Crystal & Symmetry & Case & observed & Functional & Remark & Result \\
\hline
MgCdO$_{2}$ & #160 & pressure: 4 GPa & - & evGW@r2SCAN & - & calculated smallest direct gap 2.802 eV \\
WAlSeS3 & Amm2 & - & - & SevenNet-l3i5 (machine-learned potential) & doubtful: the cell and its end members may not have kept one structure & energy of mixing from WAlS4 and WAlSe4 in the Cmmm structure 20.74 meV/atom \\
Ag$_{2}$HgGeSSe$_{3}$ & #8 & (001) in-plane biaxial strain of -0.5% & - & r2SCAN+SOC & - & calculated band gap 0.20 eV \\
Ti$_{3}$Ag$_{4}$ & #139 & - & - & PBEsol+DMFT & - & calculated band gap 0.00 eV \\
SrWO4 & R-3m & - & SrWO4 (I41/a): highest zone-centre phonon = 921 cm⁻¹ (room-temperature Raman scattering) & PBEsol+U & without LO-TO splitting & highest zone-center phonon 814 cm-1 \\
Zr3Cu4Si2 & P-62m & - & - & r2SCAN meta-GGA & doubtful & resistivity at 300 K 76.1 μΩ cm \\
CuTa$_{2}$Sb$_{3}$ & #115 & at the lattice parameters of CuZr$_{2}$Sb$_{3}$ & - & DFT (PBEsol) & without LO-TO splitting & highest zone-center phonon 160 cm-1 \\
PdAu$_{2}$Zn$_{2}$ & #166 & (0001) in-plane biaxial strain of -0.5% & - & DFT-LDA & - & density of states within about 0.2 eV of the Fermi level 0.220 states/eV per atom \\
K$_{2}$Na$_{2}$SSe & #99 & - & - & r2SCAN meta-GGA & - & electron effective mass 0.29 m_e \\
AsPO$_{4}$ & #63 & - & - & r2SCAN+rVV10 & - & electron effective mass 1.25 m_e \\
Pt2Cu3 & R-3m & +1.2% biaxial strain in the (0001) plane & - & SevenNet-l3i5 (machine-learned potential) & - & lowest optical phonon at the zone centre (negative if imaginary) 49.69 cm⁻¹ \\
NiZnTe & #216 & - & - & HSE06 hybrid DFT & - & volume 17.6 Å³/atom \\
chalcopyrite copper gallium disulfide & #122 & under uniaxial strain of -1% in the [110] direction & unstrained CuGaS2 (I-42d): band gap = 2.4 eV & HSE06 hybrid DFT & - & calculated smallest direct gap 2.166 eV; energy relative to the unstrained cell 0.606 meV/atom; uniaxial stress, positive in tension -1.022 GPa \\
Mg6Al2N & Fm-3m & on the lattice of Mg6In2N & - & PET-OMAD-S (machine-learned potential) & - & lowest optical phonon at the zone centre (negative if imaginary) 99.59 cm⁻¹ \\
RbBrF$_{2}$ & #166 & (0001) in-plane biaxial strain of -2.25% & - & r2SCAN meta-GGA & - & strain normal to the (0001) plane 3.077 % \\
HfCu$_{2}$Zn & #123 & - & - & DFT-LDA & without LO-TO splitting & highest zone-center phonon 207 cm-1 \\